compound & space group & system & functional & remark & result & experimental value \\
\hline
γ-HMnO$_{2}$ & P2$_{1}$/c & - & r2SCAN & - & hole effective mass (harmonic mean over directions) 2.860 m0; maximum site-projected spin moment 3.678 Bohr magnetons & - \\
Zn6S4SeTe & P3m1 & - & PBE & - & volume per atom 22.0 Å³/atom & - \\
SiC & P3m1 & ε$_{biax}$ = +2.4% in the (10$\bar{1}$0) plane, all other strains zero & GW (G₀W₀@PBEsol) & - & computed energy band gap 2.35 eV & unstrained SiC (6H, P63mc): band gap = 2.86 eV (300 K) \\
wurtzite ZnS & P63mc & -3.6% uniaxial strain along [11-20], other dimensions held & PBE & - & hole effective mass (harmonic mean over directions) 0.456 m0 & unstrained ZnS (P63mc): hole mass = 1.4 m_e (along c, top) \\
Li$_{3}$FeN$_{2}$ & Ibam & under uniaxial strain of -1.2% in the [010] direction & PBEsol & - & maximum distance from N to its first-shell neighbors 2.125 Å; mean transverse strain ε$_{trans}$ 0.091 % & - \\
Al3Se2S & Cm & - & PBE0@PBE & - & computed energy band gap 2.58 eV & - \\
PbMnSe$_{2}$ & I4$_{1}$/amd & - & SevenNet-0 (machine-learned potential) & - & volume per atom 24.7 Å³/atom & - \\
MgZnO$_{2}$ & P4/mmm & +3% equibiaxial strain in (001) & LAK & doubtful; without LO-TO splitting & highest optical phonon frequency at Γ 559 1/cm & - \\
Co$_{6}$ZnGeC$_{2}$ & P4/mmm & - & LDA & - & lowest zone-center optical phonon frequency (negative if imaginary) 94.33 1/cm & - \\
SnGe$_{3}$Se$_{4}$ & C2/m & - & PET-MAD-S 1.6 (machine-learned potential) & without LO-TO splitting & highest optical phonon frequency at Γ 173 1/cm & - \\
In$_{2}$MnFeO$_{6}$ & P$\bar{6}$m2 & +1.12% [0001]/[1$\bar{1}$00] shear strain & PBE & - & net magnetization 0.86 μ_B/atom & - \\
RuCuAl$_{4}$ & Cmmm & +2% equibiaxial strain in (100) & PET-MAD-S 1.6 (machine-learned potential) & - & volume per atom 14.3 Å³/atom & - \\